First-principles data

Fe$_{2}$Mn$_{3}$Pd$_{2}$ (R3m, no. 160) (on the lattice of Mn3Fe2Co2) was studied in HISS, where its computed VBM–CBM gap equals 0.0 eV.

Within HSE06 hybrid DFT, CdGeMg (F$\bar{4}$3m, no. 216) (+2.25% uniaxial strain along [111]) is found to have an energy difference ΔE with respect to the unstrained lattice of 2.857 meV atom⁻¹ and an applied uniaxial stress (σ > 0 for tension) of 2.075 GPa.

Within DFT (PBEsol), ZnRuMn2C (P4/mmm, tetragonal) (remark: not the ground state; without LO-TO splitting) is found to have an ω$_{max}$(Γ) of 706 1/cm.

Within MS-PBEl, body-centered cubic Ru is found to have a V/N of 14 Å³/atom. Measurements on Ru (P63/mmc) find a volume of 13.57 Å³/atom (diffraction).